monoclinic InAlGaP₃ (Cm, no. 8) by DFT (r2SCAN) -> conduction-band effective mass 0.28 m0
B3 AlAs by GFN1-xTB (tight binding) -> volume per atom 21.7 Å3/atom; vs experiment: volume 22.67 Å³/atom (diffraction)
rhombohedral ZrPbLa₂O₆ (R3̄, no. 148) by PBE+U (remark: without LO-TO splitting) -> highest Γ-point phonon frequency 618 1/cm
cubic AuCu₂Zr (Fm3̄m, no. 225) by DFT (PBEsol) -> average DOS within approximately ±0.2 eV of the Fermi level 0.510 states/eV per atom, mean Fermi speed 4.930 10⁵ m/s, VRH shear modulus G 50.85 GPa, E_VRH 138.5 GPa, second-order elastic constant C11 191.9 GPa, second-order elastic constant C12 154.7 GPa
Zn₂PBr, 2D form by DFT (r2SCAN) -> calculated E_g 0.74 eV
Sn4C3Ge (P3m1) by DFT (LDA) -> volume per atom 17.7 Å3/atom
hexagonal FeYO₃ (P6₃/mmc, no. 194) by hybrid DFT (HSE06) (remark: not the ground state) -> calculated E_g 2.05 eV; vs experiment: FeYO3 (Pnma): band gap 2.6 eV (n-type)
tetragonal SnTiPb₂O₆ (P4/mmm, no. 123) by SevenNet-l3i5+D3(BJ) (machine-learned potential) -> frequency of the lowest Γ-point optical mode (negative values denote imaginary frequencies) -173.2 1/cm
cotunnite-type SrH₂ (Pnma, no. 62), ε_biax = -3.6% in the (001) plane, all other strains zero by DFT (PBE) -> calculated E_g (direct) 3.798 eV
ZrTi2N3 (P-3m1) by SCAN -> average DOS within approximately ±0.2 eV of the Fermi level 0.358 states/eV per atom
orthorhombic GeSc₂Se₂Te₂ (Imm2, no. 44) by B3LYP -> calculated E_g (direct) 1.522 eV
trigonal ZnCd₂MgSe₄ (P3m1, no. 156) by rSCAN (remark: doubtful: it includes the strain energy of another functional's geometry) -> ΔE_f -0.93 eV per atom